Within DFT-LDA, GeS in R3m (-0.75% (0001) biaxial strain) is found to have a volume of 18.7 Å³ per atom. Experimentally, unstrained GeS (Pnma) has a volume of 20.48 Å³/atom (diffraction).